Computed values

1. YNbSe4 (P-6m2, #187), constrained to the ScNbSe4 lattice: PBE+D3(BJ) (remark: without LO-TO splitting) top optical phonon 282 cm-1
2. Co2FeZn (P4/mmm, #123): GGA-PBEsol net moment 1.2 μB/atom
3. NiCu5 (P4/mmm): GGA-PBE volume 12 Å³/atom
4. Sr2ZrTiO6 (P4/mmm, #123), pressure: 5 GPa: GGA-PBE (remark: without LO-TO splitting) top optical phonon 822 cm-1
5. NbVCSi (P4/mmm, #123), constrained to the NbTaCSi lattice: GGA-PBE mean distance to the nearest neighbour 2.408 Å, mean distance from the V site to its 6 nearest neighbours 2.422 Å
6. HAlO2, 2D sheet, uniaxially strained in-plane by +1.2%, normal to a shortest lattice vector: r2SCAN+D4 ionization energy 6.1 eV
7. CoNiZnF6 (P42nm): PBE+U lattice constant a 4.752 Å, lattice constant c 9.503 Å
8. LiSbTe2 (R-3m, #166): PET-OMAD-S (machine-learned potential) energy of formation -0.4 eV/atom
9. ordered Ge0.125Si0.875C (P3m1, #156): GGA-PBE computed smallest direct gap 3.323 eV
10. α-cristobalite SiO2 (P41212), -1.5% uniaxial strain along [001]: Vashishta (force field) energy relative to the unstrained cell 0.247 meV/atom, uniaxial stress, positive in tension -0.373 GPa
11. Ga3N2As (I-4m2, #119): revPBE energy of formation -0.1 eV/atom
12. NbSn2O6 (P-3m1): GGA-PBE volume 11 Å³/atom
13. Ag2VNbO6 (Fm-3m): GGA-PBEsol elastic constant C44 60.92 GPa, Poisson's ratio (Hill average) 0.344, longitudinal speed of sound in a polycrystal 6.837 km/s, transverse speed of sound in a polycrystal 3.336 km/s, elastic Debye temperature 496.5 K
14. PbSi2CGe2 (Imm2, #44): GGA-PBEsol energy of formation 0.4 eV/atom
15. delafossite CuInO2 (R-3m), -3% biaxial strain in the (0001) plane: PET-OMat-S (machine-learned potential) lowest optical phonon at the zone centre (negative if imaginary) 117.5 cm⁻¹
16. ZrNb5N6 (R32, #155), under biaxial strain of +3% in the (10-10) plane: r²SCAN volume 11 Å³/atom
17. BaSrZr2O6 (Fm-3m, #225): GGA-PBE (remark: doubtful) hole mass (harmonic mean over directions) 1.250 m_e
18. Mo3Ru3Al5 (Cm, #8), under biaxial strain of +2.4% in the (001) plane: GGA-PBEsol volume 15 Å³/atom
19. InAlO3 (Cm, #8): LDA (remark: doubtful: it includes the strain energy of another functional's geometry) energy of formation -2.5 eV/atom
20. InBP2 (P-4m2, #115), under biaxial strain of +1.5% in the (001) plane: PET-OMAD-S (machine-learned potential) energy relative to the unstrained cell 3.593 meV/atom, mean in-plane stress, positive in tension 2.164 GPa
21. Ta2Mo4Co7 (R3m, #160): MACE-MPA-0 (machine-learned potential) lowest optical phonon at the zone centre (negative if imaginary) 65.86 cm⁻¹
22. alpha-Si3N4 (P31c), -1.5% biaxial strain in the (0001) plane: LDA computed band gap 4.9 eV; vs experiment: unstrained Si3N4 (P31c): optical gap 5.6 eV (powder, diffuse reflectance edge)
23. NbP (P-6m2, #187), under biaxial strain of -2.25% in the (10-10) plane: r²SCAN lattice constant c 3.248 Å, density 6.592 g/cm³, mean distance to the nearest neighbour 2.513 Å, shortest distance from Nb to its first shell of neighbours 2.513 Å, longest distance from Nb to its first shell of neighbours 2.528 Å, strain normal to the (10-10) plane 2.187 %; vs experiment: unstrained NbP (β, I41md): density 6.54 g/cm³ (X-ray)
24. In2Ga5AlN8 (Cm, #8), under biaxial strain of +3% in the (100) plane: GGA-PBE hole mass (harmonic mean over directions) 0.299 m_e, energy relative to the unstrained cell 21.78 meV/atom, mean in-plane stress, positive in tension 8.650 GPa
25. Hf2ZrTiO8 (Pm, #6), -2.4% (001) biaxial strain, out-of-plane dimension fixed: GGA-PBEsol mean electron mass 3.57 m_e
26. 15R-SiC (R3m, #160), under biaxial strain of -0.75% in the (0001) plane: GFN1-xTB (tight binding) computed band gap 2.3 eV; vs experiment: unstrained SiC (15R, R3m): band gap 3.0 eV (indirect)
27. 2H-MoTe2, +2% uniaxial strain parallel to [11-20]: r2SCAN+rVV10 (remark: without LO-TO splitting) top optical phonon 291 cm-1; vs experiment: unstrained MoTe2 (P63/mmc): highest zone-centre phonon 290 cm⁻¹ (micro-Raman)
28. NiAs-type MnSb (P63/mmc, #194): AM05 volume 19 Å³/atom; vs experiment: volume 21.42 Å³/atom (diffraction)
29. CuSnO2 (P4mm): rev-vdW-DF2 volume 16 Å³/atom
30. Sr2LuNi3O7 (Pmm2, #25): PBE+U energy of formation -2.3 eV/atom
31. ordered Mg0.5Zn0.5O (P3m1, #156), under biaxial strain of +2% in the (10-10) plane: GGA-PBE energy relative to the unstrained cell 5.170 meV/atom, mean in-plane stress, positive in tension 3.494 GPa
32. Ga2Al2N3As (Pm), -2% uniaxial strain along [100]: PET-OMAD-S (machine-learned potential) volume 13 Å³/atom